First-principles data

1. GaPOS3 (P1, No. 1), -2.4% [001] uniaxial strain: r²SCAN V/N 21 Å3/atom
2. Sn2Si3Ge5 (R3m): r²SCAN V/N 24 Å3/atom
3. HfRu4Zn2Ge (P4/mmm): PET-OMat-S (machine-learned potential) V/N 15 Å3/atom
4. Mo2AlC MAX phase (P6_3/mmc, No. 194): LDA V/N 13 Å3/atom
5. GdCuO2 (P6_3/mmc, No. 194), (0001)-plane biaxial strain: -3%: r²SCAN V/N 15 Å3/atom
6. LiZn2GaPb (I-4m2, No. 119): GGA-PBEsol V/N 21 Å3/atom
7. AlB2-type hafnium diboride: rSCAN V/N 10 Å3/atom; vs lab value: volume = 9.90 Å³/atom (diffraction)
8. Sc4Si3 (I-43d, No. 220): r²SCAN V/N 20 Å3/atom
9. Na2Cu2HfTe4 (C2/m, No. 12): GGA-PBEsol V/N 25 Å3/atom
10. TiSiC2 (R3m, No. 160): GGA-PBEsol V/N 12 Å3/atom
11. Y2Zn (I4/mcm, No. 140): MACE-MPA-0 (machine-learned potential) V/N 27 Å3/atom
12. 3R-tungsten(IV) selenide (R3m, No. 160), (0001)-plane biaxial strain: -0.5%: HSE06+D3(BJ) V/N 19 Å3/atom; vs lab value: unstrained WSe2 (P63/mmc): volume = 20.26 Å³/atom (diffraction)
13. ordered Si0.5Ge0.5 (R3, No. 146), under 7.5 GPa: MACE-MPA-0 (machine-learned potential) V/N 18 Å3/atom
14. yttrium sulfofluoride (YSF) (P6_3mc, No. 186): GGA-PBEsol V/N 19 Å3/atom; vs lab value: YSF (P63/mmc): volume = 19.75 Å³/atom (diffraction)
15. GaAl2P3 (I-4m2, No. 119), under 0.5 GPa: r²SCAN V/N 20 Å3/atom
16. Ba4SnGe3O12 (P1): HSE V/N 18 Å3/atom